First-principles data

MgZn4O5 [P3m1] | r²SCAN | lattice contribution to the thermal conductivity along a at room temperature (Boltzmann transport, r2SCAN functional) 35.78 W m-1 K-1 | κ_ph(300 K) parallel to b from the Peierls–Boltzmann equation at the r²SCAN level 35.78 W m-1 K-1 | κ_ph ∥ c (300 K, BTE, r2SCAN) 19.00 W m-1 K-1 | phonon mean free path at 50% cumulative lattice thermal conductivity at room temperature (BTE, r2SCAN) 76.7 nm | mean κ_lat at room temperature with no phonon–isotope scattering (r2SCAN phonon BTE) 33.07 W m-1 K-1 | four-phonon scattering fraction for heat-carrying modes at room temperature from the Boltzmann transport equation with r2SCAN 9.1 %
(121)-oriented orthorhombic DyMnFe surface [Imma] | r²SCAN | surface energy per unit area 1.36 J/m^2
orthorhombic Hf3Cu4Ga4 [Immm] | r²SCAN | electrical resistivity due to phonon scattering at room temperature in the direction of highest conductivity, calculated with r²SCAN 20.59 micro-ohm cm
Hg3HfSe2Cl6 [P21/c] | r²SCAN+rVV10 | mean atomic volume 26.8 Å³/atom; vs expt.: volume 27.10 Å³/atom (diffraction)
orthorhombic BaNi2F6 [Pnma] | r²SCAN | maximum local magnetic moment 1.69 Bohr magnetons | μ_0M_s 0.00 T | energy gain of the FM state over the most stable alternative spin configuration -46 meV per magnetic atom
Sc4ZnIn3 [P4/mmm] | r²SCAN | net magnetization 0.00 Bohr magnetons per atom
Hg3BeTe4 [P-43m] | phonons at Γ and the response to a field (r²SCAN+rVV10) | AMSET input static dielectric constant ε_0 18.8 | effective phonon energy for polar optical scattering 12 meV
hexagonal lanthanum(III) oxide | r²SCAN | bulk modulus K 122 GPa; vs expt.: bulk modulus 113 GPa (A-type hexagonal)
rhombohedral ZnAlSbTe [R3m] | fully quasi-harmonic phonons in HSE06 (with r²SCAN's k-mesh correction) | directionally averaged coefficient of linear thermal expansion at room temperature from HSE06 within the full quasiharmonic approximation 7.1 ×10⁻⁶ K⁻¹
trigonal Ga2ZrF6 [P-3m1] | HSE06+D3 | ω_max(Γ) in HSE06 without LO-TO splitting 612 cm-1 | fraction of the total IR intensity in the strongest line (HSE06) 53 % | HSE06 I_IR of the most intense line 2605 km/mol per formula unit | volume-normalised total infrared band strength at the HSE06 level 28.12 km/mol per Å³ | strongest IR-active phonon frequency from the HSE06 hybrid functional 428 cm-1
Hf4WN4 [I4/m] | r²SCAN | bulk modulus K 269 GPa
rhombohedral Mn3Co4Ge [R-3m] | PBEsol | ρ_ph(300 K) along the most conductive axis 31.12 micro-ohm cm | average current spin polarisation with electron–phonon scattering alone 100 % | magnitude of the mean phonon-limited current spin polarization 100 % | max. current spin polarization P_max over all directions (e–ph scattering only) 100 %